First-principles data

rhombohedral Zn3InAlO6 (space group No. 160), Ga substituting for Zn (site 1 of 3), 1 out of 12 by MACE-MPA-0 (machine-learned potential) -> substitution energy -0.57 eV
orthorhombic CrMnAs2 (space group No. 26), (010) facet, thickness t = 12.2 Å by PBEsol -> work function 3.86 eV
rutile GeO2 (space group No. 136), (100) facet, thickness t = 11.1 Å by HSE03 -> calculated smallest direct gap 3.659 eV [observed: bulk GeO2 (rutile, P42/mnm): band gap = 4.6 eV]
trigonal Ru2IrCo (space group No. 156), Au substituting for Ru (site 2 of 6), 16.7% Au doping by r2SCAN -> density of states within about 0.4 eV of the Fermi level 0.987 states/eV per atom, spin polarisation near the Fermi level -8.69 %, net spin moment of the cell 6.744 μB, largest spin moment on one atom 2.095 μB
beta-Si3N4 (space group P63/m) by PBEsol -> formation energy -1.22 eV per atom [observed: formation enthalpy = -828 kJ/mol (powder, 298.15 K, fluorine combustion calorimetry)]
cubic CoNi3Si8 (space group No. 221), neutral Ni self-interstitial, 24-atom cell, μi = μi(pure element) by r2SCAN (remark: doubtful: it includes the strain energy of another functional's geometry) -> formation energy 0.97 eV
tetragonal MnFe2Co (space group No. 99) by PBEsol -> density of states within about 0.4 eV of the Fermi level 0.956 states/eV per atom, spin polarisation near the Fermi level 34.47 %, largest spin moment on one atom 2.572 μB
rock-salt PbTe, (001) facet, thickness t = 16.1 Å by PET-OMat-S (machine-learned potential) -> surface energy 0.14 J/m²